According to PET-MAD-S 1.6 (machine-learned potential), Sn2Ge2Te3Se in Pm, No. 6 (remark: doubtful: it includes the strain energy of another functional's geometry) has an E_form of -0.16 eV/atom. At the HSE03 level, neutral Se on the Te site (Se_Te) (6-fold site) in a sheet of Sc2SeTe2 (35-atom simulation cell) shows a computed maximum gap around the Fermi energy of 1.252 eV and a computed HOMO-LUMO gap of 1.252 eV. At the LDA level, PbSnSTe in R3m shows a volume per atom of 27.3 Å^3/atom. According to r2SCAN+rVV10, BAs in P63/mmc has a computed maximum gap around the Fermi energy of 0.208 eV and a computed HOMO-LUMO gap of 0.208 eV. Measurements on BAs (zincblende, F-43m) find a band gap of 1.82 eV. At the vdW-DF-cx level, a two-dimensional structure of alpha-molybdenum trioxide in Pnma, No. 62 (thickness of 2 layers) shows a valence band maximum below the vacuum level of 8.27 eV. In the lab, MoO3 (Pnma) shows an ionisation energy of 9.5 eV. According to GGA-PBE, the (001) surface of BaPtGe in P213 (13.7 Å film) has a specific surface energy of 0.84 J m-2. According to GGA-PBE, the (111) surface of Ni3In in Pm-3m (4.3 Å film) has a near-Fermi-level density of states (DOS, window half-width ≈ 0.2 eV) of 1.292 states/eV per atom, an electron spin polarization in an energy window around EF of -65.85 % and a largest local magnetic moment (spin contribution) of 0.434 μB. At the GGA-PBEsol level, a substitutional Ga impurity at the Si site (Ga_Si) (site 2 of 2) in 4H-silicon carbide in P6_3mc, No. 186 (substituted fraction x = 1/16) shows a substitutional energy of 2.55 eV. According to WC, a substitutional Sb impurity at the Se site (Sb_Se) in a sheet of In2SeS (substituted fraction x = 1/8) has a valence band maximum below the vacuum level of 5.66 eV. According to GGA-PBEsol, rhombohedral tin telluride has a unit-cell edge length a of 4.449 Å, a c of 10.89 Å, a density of 6.573 g cm⁻³, an average nearest-neighbor distance ⟨dNN⟩ of 3.135 Å and a mean nearest-neighbour (NN) distance of tin for a coordination number of 6 of 3.145 Å. In the lab, SnTe (Fm-3m) shows a density of 6.45 g/cm³ (298 K). At the LDA level, neutral Zr on the Zn site (Zr_Zn) in ZrNi4Zn in F-43m, No. 216 (24-atom simulation cell) shows a near-Fermi-level density of states (DOS, window half-width ≈ 0.4 eV) of 0.711 states/eV per atom. According to rVV10, a sheet of BN in P-6m2 (2 layers) has a computed smallest direct gap of 4.547 eV. Measurements on BN (hexagonal layered, P63/mmc) find a smallest direct gap of 6.36 eV (film, 300 K, photocurrent excitation spectroscopy).